First-principles data

crystal	space group	system	theory	remark	result	measured
CaAlVO₅	P3₁21, trigonal	-	r2SCAN meta-GGA	-	maximum local spin moment 0.000 μ_B	-
bcc nickel	-	-	DFT (PBE)	-	density of states N(E) averaged over approximately EF ± 0.2 eV 1.689 states/eV per atom; average Fermi velocity 2.625 10⁵ m/s; spin polarization near EF -68.00 %; maximum local spin moment 0.603 μ_B	Ni (Fm-3m): ordered moment 0.6 μB (for Ni, reduced to saturation at 0 K)
ilmenite sodium antimonate	-	(0001) in-plane biaxial strain of -0.5%	r2SCAN meta-GGA	-	volume per atom 12.8 Å^3/atom	unstrained NaSbO3 (R-3): volume 12.92 Å³/atom (diffraction)
Rb₂PdTe₂	Immm, orthorhombic	-	DFT-LDA	-	lattice constant a 3.965 angstrom; length of lattice vector b 7.834 angstrom; lattice parameter c 10.43 angstrom; mass density 5.461 g/cm3; average nearest-neighbor distance 2.995 angstrom; shortest Pd–neighbor distance in the first coordination shell 2.610 angstrom	-
Hf2Ti3N5	C2/m	+1.5% uniaxial strain along [001]	DFT (PBE)	-	density of states N(E) averaged over approximately EF ± 0.2 eV 0.404 states/eV per atom; strain-induced change in total energy 2.507 meV atom⁻¹; uniaxial normal stress (compression negative) 5.156 GPa	-
Co₃NiC₂	Pm, monoclinic	(001) in-plane biaxial strain of -1.2%	SevenNet-0 (machine-learned potential)	-	strain-induced change in total energy 1.768 meV atom⁻¹; mean biaxial stress (tension positive) -2.529 GPa	-
CoCO3	R-3c	-1.5% uniaxial strain along [0001]	PBE+U	-	maximum local spin moment 2.731 μ_B	-
MoVS₄	P6̄m2, hexagonal	(0001) in-plane biaxial strain of +0.5%	DFT-LDA	-	density of states N(E) averaged over approximately EF ± 0.2 eV 0.519 states/eV per atom; maximum local spin moment 0.000 μ_B; spin polarization near EF -12.42 %; strain-induced change in total energy 0.898 meV atom⁻¹; mean biaxial stress (tension positive) 1.589 GPa	-
RbSrLaTeO₆	F4̄3m, cubic	under 4.5 GPa pressure	DFT (PBE)	doubtful	directionally averaged hole effective mass (harmonic mean) 1.918 m_0	-
wurtzite germanium carbide	P6₃mc, hexagonal	under 1.5 GPa pressure	WC	-	volume per atom 12.0 Å^3/atom	-
D0a TaNi₃	-	-2.4% [001] uniaxial strain	PET-OMat-S (machine-learned potential)	-	volume per atom 12.2 Å^3/atom	unstrained TaNi3 (Pmmn): volume 12.22 Å³/atom (diffraction)
Cd₂AsBr	P3m1, trigonal	-	PET-OMAD-S+D3(BJ) (machine-learned potential)	doubtful: the cell is unstable against strain in DFT	G_VRH 7.37 GPa; VRH-averaged elastic modulus E 20.63 GPa; single-crystal elastic constant C11 69.55 GPa; single-crystal elastic constant C12 47.02 GPa; single-crystal elastic constant C13 16.14 GPa; single-crystal elastic constant C33 39.12 GPa	-
LaScSi₂O₇	C2, monoclinic	-	DFT (PBE)	-	effective mass of electrons 2.48 m_0	-
epsilon-dititanium nitride	-	+1.5% [100] uniaxial strain	GFN1-xTB (tight binding)	-	softest optical mode frequency at q = 0 (negative if unstable) 144.4 1/cm	-
Ge3Si5	P3m1	-	GW (G₀W₀@PBE)	-	computed direct band gap 0.919 eV	-
ordered Hf₀.₂₅Zr₀.₇₅O₂	Cmmm, orthorhombic	-	optB86b-vdW	-	volume per atom 10.9 Å^3/atom	-
cadmium sulfide	P6₃mc, hexagonal	using the HgS cell parameters	PET-OMat-S (machine-learned potential)	-	single-crystal elastic constant C44 16.08 GPa; νH 0.327; polycrystalline P-wave velocity 3.973 km s⁻¹; isotropic aggregate VS 2.015 km s⁻¹; Debye temperature from elastic constants 224.1 K	unstrained CdS (P63mc): Poisson's ratio 0.38; unstrained CdS (hexagonal, P63mc): Debye temperature 215 K; unstrained CdS (hexagonal, class 6mm, P63mc): transverse speed of sound 1800 m/s, or 1.8 km/s (piezoelectrically stiffened shear mode v4D); unstrained CdS (hexagonal, point group 6mm, P63mc): longitudinal speed of sound 4500 m/s (single crystal, extensional mode); unstrained CdS (wurtzite, P63mc): C44 15.04 GPa
YLaSi2O7	C2	on the lattice of YLuSi2O7	DFT (PBE)	-	directionally averaged hole effective mass (harmonic mean) 1.380 m_0	-
Cd₂MgS₃	P3m1, trigonal	(0001) in-plane biaxial strain of +3.6%	PET-OMat-S (machine-learned potential)	-	volume per atom 26.2 Å^3/atom	-
Pb2SSe	Pmmn	-	LDA (VWN)	doubtful	effective mass of electrons 0.13 m_0	-
SrSn2As2	R-3m	+0.8% biaxial strain in the (0001) plane	HSE06+D3(BJ)	doubtful: the step to a band edge, which was taken from another method's bands, may not hold here	computed electronic band gap 0.00 eV	-
Ga2AlAs3	Imm2	+4.5% biaxial strain in the (001) plane, other dimensions held	DFT (PBEsol)	-	softest optical mode frequency at q = 0 (negative if unstable) 78.99 1/cm	-
thorium titanate	C2/c, monoclinic	-	PET-MAD-S 1.6 (machine-learned potential)	-	volume per atom 12.1 Å^3/atom	volume 12.07 Å³/atom (diffraction)
ordered Sn₀.₁₂₅Si₀.₈₇₅	Amm2, orthorhombic	(001) in-plane biaxial strain of -1%	CHGNet 0.3.0 (machine-learned potential)	-	softest optical mode frequency at q = 0 (negative if unstable) 49.18 1/cm	-